Calculated properties

Ca3PbF8 (Cmmm) | PBE+D3 (remark: doubtful: it includes the strain energy of another functional's geometry) | ΔHf: -3.6 eV per atom
ordered Ba0.5Sr0.5TaO3 (Fm-3m) | DFT-PBEsol (remark: without LO-TO splitting) | highest Γ-point phonon frequency: 766 cm^-1
Li2Mn3AlO8 (P2/c) | PBE+U | cell parameter a: 5.781 Å | lattice parameter b: 5.957 Å | lattice parameter c: 9.926 Å | ∠(a, c) of the conventional cell: 124.3 deg
In3Ga2AlP6 (Cm) | PET-OMAD-S (machine-learned potential) | B0: 72 GPa
ScCu3Se3 (R-3), biaxially strained by +3% in the (0001) plane, cell otherwise fixed | DFT-r2SCAN | average nearest-neighbor distance: 2.471 Å | smallest first-neighbour distance of scandium: 2.764 Å | longest Sc bond length in the first coordination shell: 2.791 Å
ScCu2AlO4 (P-3m1) | DFT-PBE | CBM effective mass: 0.59 m_0
LuCrAsS (P4/nmm) | PET-OMat-S (machine-learned potential) (remark: doubtful: it relaxed to a cell whose proportions differ from the given one's by over 8%) | VRH shear modulus G: 20.28 GPa | Young's modulus (Voigt–Reuss–Hill average): 52.85 GPa | Poisson's ratio (Hill): 0.303 | polycrystalline longitudinal sound velocity: 3.224 km/s | isotropic aggregate VS: 1.713 km/s | ΘD (elastic): 209.7 K
La2LuNbO7 (Ama2) | DFT-PBE | computed min. direct gap: 2.988 eV
Na2CdSi (F-43m) | DFT (LDA) (remark: doubtful; without LO-TO splitting) | highest Γ-point phonon frequency: 234 cm^-1
SrH2 (Fm-3m) | GW (G0W0@PBEsol) | computed min. direct gap: 4.846 eV
LiCuZr4Sb6 (I-42m), -3% uniaxial strain along [110], other dimensions held | DFT-PBEsol | computed electronic band gap: 0.0 eV
ordered In0.75Ga0.25P0.25Sb0.75 (Pmm2) | PET-OMAD-S (machine-learned potential) | B0: 47 GPa
AlB2As3 (P-3m1) | r2SCAN+D4 | computed electronic band gap: 0.0 eV
fluorite-type PtSn2 (Fm-3m) | WC | electronic DOS in a window of about ±0.2 eV centered on the Fermi energy: 0.343 states/eV per atom | average vF: 9.026 10⁵ m/s
Sn2SeTe3 (Pm) | r2SCAN+rVV10 (remark: doubtful) | electronic DOS in a window of about ±0.2 eV centered on the Fermi energy: 0.110 states/eV per atom
PbTiO3 (P63/mmc) | DFT-PBEsol | wavenumber of the lowest-lying optical phonon at the Brillouin zone centre (negative if imaginary): -92.83 cm^-1
body-centered tetragonal ZnO | GW (G0W0@PBE) | computed min. direct gap: 1.923 eV [experiment: ZnO (P63mc): band gap 3.4 eV]
ordered Cd0.5Zn0.5Te (R3m) | DFT-PBE | average volume per atom: 33 Å^3/atom
CuHfF6 (P-1), under +4.5% shear between [100] and [010] | PBE+U | electronic DOS in a window of about ±0.2 eV centered on the Fermi energy: 0.533 states/eV per atom
Ag2Mg2CO (R3m) | r2SCAN+D3(BJ) | computed electronic band gap: 0.0 eV
B6P5N (Cm) | DFT-PBEsol | computed min. direct gap: 1.639 eV
Pr2TiCoO6 (Fm-3m) | DFT-PBEsol | average volume per atom: 11 Å^3/atom
Li2PbMgAsPO8 (P3) | revPBE+D3(BJ) (remark: doubtful) | directionally averaged hole effective mass (harmonic mean): 3.946 m_0
CuFeCoAu (Pmm2), +0.8% biaxial strain in the (001) plane | DFT-PBE | electronic DOS in a window of about ±0.2 eV centered on the Fermi energy: 0.603 states/eV per atom | average vF: 4.158 10⁵ m/s | electron spin polarization in an energy window around EF: -44.96 % | largest on-site spin moment: 2.869 Bohr magnetons | strain energy per atom: 0.214 meV atom⁻¹ | direction-averaged in-plane stress σip (positive for tension): 0.406 GPa